Calculations on CaGeN4SiZn (I-4) ((001)-plane biaxial strain: +1%) with hybrid DFT (HSE06) yield an a-axis lattice constant of 4.911 Å, a lattice constant c of 7.895 Å, a mass density of 4.572 g/cc, an average nearest-neighbor distance of 1.891 Å, a smallest first-neighbour distance of zinc of 2.168 Å and a longest Zn–X distance (X = first-shell neighbor) of 2.168 Å.
Calculations on GaNi3Pt2 (Cmmm) with DFT-PBEsol yield an E_form of -0.3 eV/atom.
With DFT-PBEsol, we obtain for Li3NbS2Se2 (Cmm2) an atomic volume of 28 A^3/atom.
With PET-OMat-S (machine-learned potential), we obtain for FePd2Ti (I4/mmm) an elastic stiffness constant C44 of 91.19 GPa, a Poisson's ratio (Hill) of 0.264, a polycrystalline P-wave velocity of 4.878 km/s, a S-wave velocity of the polycrystalline material of 2.761 km/s and a Debye temperature from elastic wave velocities of 375.7 K.
Calculations on AlB4N2P3 (R3m) with GFN1-xTB (tight binding) yield an atomic volume of 11 A^3/atom.
With SevenNet-0 (machine-learned potential), we obtain for CuPt12Re3 (P4/mmm) an E_form of -0.1 eV/atom.
With WC, we obtain for MoTa2Ti (P4/mmm) (remark: doubtful: it includes the strain energy of another functional's geometry) a total energy with respect to the Immm structure of 11.06 meV per atom.
With PET-OMat-S (machine-learned potential), we obtain for BeZn6Se7 (R3m) a bulk modulus B of 57 GPa.
Calculations on InRh2U2 (P4/mbm) with MACE-MPA-0 (machine-learned potential) yield an E_form of -0.4 eV/atom.
With DFT (r2SCAN), we obtain for AlCoMnRh (P-43m) an electronic density of states near the Fermi level (within about 0.4 eV) of 0.586 states/eV per atom, a spin polarisation in the vicinity of the Fermi level of 8.46 %, a modulus of rigidity (Hill average) of 96.83 GPa, a modulus of elasticity (Hill average) of 243.0 GPa, a maximum phonon frequency at Γ (simulation cell) of 353.5 1/cm and a largest atomic spin magnetic moment of 3.754 μB.
With DFT-PBEsol, we obtain for Pd3NiZn2 (P4/mmm) an atomic volume of 13 A^3/atom.
Calculations on PdPt3Sn2Y2 (P3m1) with DFT-PBEsol (remark: without LO-TO splitting) yield a highest phonon wavenumber at q = 0 (without LO–TO splitting) of 184 1/cm.
With DFT (r2SCAN), we obtain for AsBi2Cu6N (Fm-3m) an atomic volume of 16 A^3/atom.
Calculations on Co2Ta (Fd-3m) ((001) biaxial strain, ε_∥ = +1.5%, ε_⊥ = 0) with HISS yield a net magnetization of 1.4 μ_B/atom.
Calculations on Cu4InLa (Cmmm) (lattice fixed to that of LaPd4In) with DFT (r2SCAN) yield an electronic density of states near the Fermi level (within about 0.2 eV) of 0.457 states/eV per atom.
Calculations on RbAlF4 (P4/mbm) with DFT-PBEsol yield an a-axis lattice constant of 5.123 Å, a lattice constant c of 6.292 Å, a mass density of 3.791 g/cc and an average nearest-neighbor distance of 1.985 Å. Experiment gives it a = 5.123, c = 6.282 Å (diffraction).